DFT results

formula  space group  system  method  remark  magnetic moment [Bohr magnetons per atom]  experiment
Dy1 I1 S1  Pmmn, no. 59  -  LDA  not the ground state  1.67  -
Cu4 Ga2 Mn1 Ti1  P4/mmm, no. 123  -  GAM  -  0.53  -
Fe1 Lu1 N1 O1  P4/mmm, no. 123  (110)-oriented surface, 6.9 Å film  PBEsol  -  0.98  -
Mn1 Ni1 Se2  P3̄m1, no. 164  (101̄0)-oriented surface, 12.6 Å film  PBEsol  -  0.78  -
BaAg2VS4  I222  -  mBEEF  -  0.13  -
Mn8 N1  -  (111) film, about 8 Å thick  HSE12  -  3.11  -
Co2 Fe7  P3̄m1, no. 164  (101̄0)-oriented surface, 3.4 Å film  HSE03  -  2.80  -
Al6 Gd1 Y2 Zn6  Fmmm, no. 69  -  PBEsol+SOC  -  0.47  -
rock-salt plutonium antimonide  -  -  HSE12s  -  2.54  saturation moment per atom = 0.34 μB (single crystal, 5 K, SQUID magnetization)
I6 Mg2 V1  C2/m, no. 12  -  HSE12  -  0.33  -
Al1 B6 Fe6 Ga2  C2/m, no. 12  -  r²SCAN  -  0.60  -
Cr2GaC  R-3m  (11-20) surface, 8.5 Å film  WC  -  0.61  -
Ni8 Sb1  I4/mmm, no. 139  (101)-oriented surface, 12.9 Å film  r²SCAN  -  0.45  -
Ag1 Br3 Cl3 K1 Re1  P1, no. 1  -  r2SCANh  -  0.33  -
Fe2 Pt1  I4₁/amd, no. 141  (001)-oriented surface, 5.6 Å film  PBEsol  -  2.10  -
Co1 Pd2  Immm, no. 71  (110)-oriented surface, 10.9 Å film  AM05  -  0.90  -